Calculated properties

crystal & space group & case & method & remark & result & experimental value \\
\hline
ordered In$_{0.75}$Ga$_{0.25}$Te$_{0.5}$Se$_{0.5}$ & P3m1 & - & PBE+D3(BJ) & - & lattice constant a 4.115 angstrom; unit-cell edge length c 16.89 angstrom; crystal density 5.545 g/cm³; average distance from each atom to its closest neighbor 2.696 angstrom; minimum first-shell distance around In 2.626 angstrom; d$_{max}$ from In to its first coordination shell 2.817 angstrom & - \\
ordered HfPtSe$_{1.5}$S$_{2.5}$ & - & two-dimensional (2D) nanosheet & PBEsol & - & hole eff. mass (directional harmonic avg.) 0.273 m_e & - \\
CdCa$_{3}$Rb$_{4}$Cl$_{12}$ & Im-3m & -0.75% axial strain in the [001] direction & PET-MAD-S 1.6 (machine-learned potential) & - & E$_{strain}$ 0.298 meV/atom; uniaxial stress (+ tensile, − compressive) -0.435 GPa & - \\
In6AlSb2As5 & Cm & - & PET-OMat-S (machine-learned potential) & - & bulk elastic modulus 46 GPa & - \\
In2BrI & Cm & - & PET-OMAD-S (machine-learned potential) & - & mean atomic volume 33 Å^3/atom & - \\
HfSiC$_{2}$ & R3m & - & AM05 & - & calculated minimum direct band gap 1.206 eV & - \\
Sn3Ge & P-4m2 & -2.4% biaxial strain in the (001) plane & PBE & - & ε$_{zz}$ (z normal to the (001) plane) 2.209 % & - \\
Y$_{2}$PTe$_{2}$S & P-3m1 & at 2 GPa & r2SCAN & - & lattice constant a 3.897 angstrom; unit-cell edge length c 10.94 angstrom; crystal density 5.724 g/cm³; average distance from each atom to its closest neighbor 2.787 angstrom; minimum first-shell distance around P 2.874 angstrom; d$_{max}$ from P to its first coordination shell 2.874 angstrom & - \\
AuAg$_{3}$I$_{4}$ & P3m1 & - & PBE+D3(BJ) & - & enthalpy of formation -0.3 eV per atom & - \\
ScB$_{2}$N$_{3}$ & Cm & - & PBE & - & lattice constant a 10.82 angstrom; b-axis lattice constant 2.689 angstrom; unit-cell edge length c 7.472 angstrom; crystal density 3.411 g/cm³; average distance from each atom to its closest neighbor 1.586 angstrom; interaxial angle β in the conventional cell 103.4 deg & - \\
SiGe$_{5}$ & I-4m2 & at 4.5 GPa & r2SCAN & - & mean atomic volume 21 Å^3/atom & - \\
ordered MgS$_{0.5}$Te$_{0.5}$ & P3m1 & under biaxial strain of +1% in the (11-20) plane & PBEsol & - & mean atomic volume 28 Å^3/atom & - \\
ordered Hf$_{0.25}$Zr$_{0.75}$S$_{2}$ & P-4m2 & - & LDA & - & crystal density 5.024 g/cm³; average distance from each atom to its closest neighbor 2.516 angstrom; lattice constant a 4.329 angstrom; unit-cell edge length c 12.50 angstrom; average distance from the S site to its first coordination shell 2.914 angstrom & - \\
ordered Ga$_{0.75}$Al$_{0.25}$N & Pm & - & PET-MAD-S 1.6 (machine-learned potential) & - & mean atomic volume 11 Å^3/atom & - \\
BeGeCTe & R3m & - & rev-vdW-DF2 & - & crystal density 5.488 g/cm³; average distance from each atom to its closest neighbor 2.031 angstrom; lattice constant a 3.148 angstrom; unit-cell edge length c 23.40 angstrom; average distance from the Ge site to its first coordination shell 1.915 angstrom & - \\
SrZnF4 & P4/mmm & - & PW91 & - & calculated bandgap energy 3.9 eV & - \\
Zr$_{2}$Ca$_{3}$S$_{4}$Te$_{3}$ & I4mm & - & PBE & doubtful & near-Fermi-level density of states (DOS, window half-width ≈ 0.4 eV) 0.238 states/eV per atom & - \\
AlFeLa$_{2}$O$_{6}$ & P4/mmm & - & vdW-DF-cx & - & near-Fermi-level density of states (DOS, window half-width ≈ 0.2 eV) 0.279 states/eV per atom; spin polarization ratio near the Fermi energy -58.43 % & - \\
Al$_{3}$NiW & I4mm & at 7.5 GPa & rev-vdW-DF2 & - & near-Fermi-level density of states (DOS, window half-width ≈ 0.2 eV) 0.613 states/eV per atom & - \\
NaCl-type rubidium bromide & - & under biaxial strain of +2% in the (001) plane & PBEsol & - & crystal density 3.304 g/cm³; average distance from each atom to its closest neighbor 3.407 angstrom; minimum first-shell distance around Rb 3.407 angstrom; d$_{max}$ from Rb to its first coordination shell 3.492 angstrom; ε$_{zz}$ (z normal to the (001) plane) -0.485 % & unstrained RbBr (cubic, Fm-3m): density = 3.35 g/cm³ (298 K) \\
Pb$_{4}$MgS$_{3}$Se$_{2}$ & Cm & sheared by +4.5% between the [001] and [010] axes & PBEsol & - & calculated minimum direct band gap 1.031 eV & - \\
Ga$_{2}$NP & P-4m2 & - & PBE & - & mean atomic volume 16 Å^3/atom & - \\
ordered Ge$_{0.2}$Si$_{0.8}$C & R3m & - & r2SCAN & - & enthalpy of formation -0.2 eV per atom & - \\
Mo$_{3}$TaS$_{7}$Te & Cm & under biaxial strain of -1.5% in the (100) plane & r²SCAN+rVV10 & - & calculated bandgap energy 0.0 eV & - \\
zinc-blende CdTe & F-43m & - & PBE & - & mean atomic volume 36 Å^3/atom & volume = 34.01 Å³/atom (diffraction) \\
CuNiTi & I4mm & +1% axial strain in the [110] direction & PET-OMat-S (machine-learned potential) & - & mean atomic volume 13 Å^3/atom & - \\
TaS2 & - & sheet, -0.75% biaxial strain in its plane & PBE & without LO-TO splitting & highest phonon wavenumber at q = 0 (without LO–TO splitting) 388 cm⁻¹ & - \\
half-Heusler FeTaSb & F-43m & - & r2SCAN & - & bulk elastic modulus 190 GPa & - \\
WMoTe4 & - & sheet, -1.2% biaxial strain in its plane & PBE & - & E$_{vac}$ − E$_{VBM}$ 4.8 eV & - \\
PdPtSi$_{2}$ & Pmn2$_{1}$ & +0.8% axial strain in the [100] direction & PBEsol & - & d$_{max}$ from Pd to its first coordination shell 2.895 angstrom; strain averaged over the two transverse directions -0.309 % & - \\
ordered GaP$_{0.25}$As$_{0.75}$ & Pmm2 & - & PBEsol & - & lattice constant a 3.962 angstrom; b-axis lattice constant 7.932 angstrom; unit-cell edge length c 5.596 angstrom; crystal density 5.048 g/cm³; average distance from each atom to its closest neighbor 2.405 angstrom & - \\
tetragonal lead titanate & P4mm & - & GW (G₀W₀@LDA) & - & calculated bandgap energy 3.2 eV & - \\